Simulation summary

When Ga2TeSe (No. 187) (P-6m2 atomic arrangement with 35% mixed pairs) is calculated with PBE0@PBE, the calculated band gap is 1.23 eV. Measurements on GaTe0.5Se0.5 (alloy, monoclinic, C2/m) find a band gap of 1.8 eV (nanostructure, photoluminescence).
When K2SnGeO4 (No. 5) is calculated with HSE, the calculated band gap is 3.52 eV.
We ran optB88-vdW on SrFe2HfO6 (R3) (+1% biaxial strain in the (0001) plane) and found that its maximum spin magnetic moment on a single atom is 3.744 Bohr magnetons.
We ran rev-vdW-DF2 on Ge4SSe3 (No. 6) ((001) biaxial strain, ε = -2.4%) and found that its calculated band gap is 0.26 eV. Experimentally, GeS0.25Se0.75 (alloy, Pnma) has a band gap of 1.27 eV (nanostructure, diffuse reflectance).
When BaSrZr2O6 (Pmm2) is calculated with SevenNet-0 (machine-learned potential), the energy per atom referenced to the I-42m structure is 11.74 meV per atom.
We ran GFN1-xTB (tight binding) on 2H-carborundum (No. 186) ((0001) biaxial strain, ε = +1%) and found that its calculated smallest direct gap is 4.262 eV. When unstrained SiC (3C, F-43m) is measured, the smallest direct gap is 6.0 eV (298 K).
We ran GGA-PBEsol on zinc monoxide and found that its a is 3.238 Å, its unit cell dimension c is 5.226 Å, its mass per unit volume is 5.697 g/cm^3 and its nearest-neighbor distance averaged over all atoms is 1.973 Å. In the lab, it shows a = 3.249, c = 5.206 Å and a density of 5.61 g/cm³ (zincite).
We ran GGA-PBEsol on a sheet of BiInBr6 (remark: without LO-TO splitting) and found that its highest Γ-point phonon frequency is 203 cm^-1.
When MgSc2C2 (No. 187) is calculated with GGA-PBEsol (remark: doubtful: the gap is so narrow that the bands may be crossed or inverted), the calculated smallest direct gap is 0.167 eV.
We ran GGA-PBEsol on indium monophosphide ((001) biaxial strain, ε = -1.2%) and found that its mass per unit volume is 4.821 g/cm^3, its nearest-neighbor distance averaged over all atoms is 2.536 Å, its shortest bond length from P to its first coordination sphere is 2.536 Å, its longest P bond length in the first coordination shell is 2.536 Å and its lattice strain perpendicular to the (001) planes is 1.324 %. In experiments on unstrained InP (F-43m), the density is 4.78 g/cm³ (single crystal, 298 K).
When Al5P3As2 (R3m) is calculated with GGA-PBE, the wavenumber of the lowest-lying optical phonon at the Brillouin zone centre (negative if imaginary) is 56.70 cm^-1.
When GaAl2N3 (No. 8) (Cm atomic arrangement with 44% mixed pairs) is calculated with GGA-PBE, the E_rel (reference: Cm ordering, 50% unlike pairs) is 0.839 meV per atom.
When Mn4Co4PbSi3 (Pm) is calculated with GGA-PBE, the formation energy per atom is -0.17 eV/atom.
When Pb3Si3N8 (No. 174) is calculated with MACE-MPA-0 (machine-learned potential) (remark: without LO-TO splitting), the highest Γ-point phonon frequency is 791 cm^-1.
We ran GGA-PBE on Ti3WSi8 (No. 38) and found that its a is 7.158 Å, its unit cell dimension b is 3.526 Å, its unit cell dimension c is 13.60 Å, its mass per unit volume is 5.343 g/cm^3, its nearest-neighbor distance averaged over all atoms is 2.499 Å and its shortest bond length from Ti to its first coordination sphere is 2.561 Å.
We ran Tersoff (force field) on CSi9 (I-4) (+3% shear strain between [100] and [001]) and found that its energy difference ΔE with respect to the unstrained lattice is 3.910 meV per atom and its shearing stress (τ) is 2.400 GPa.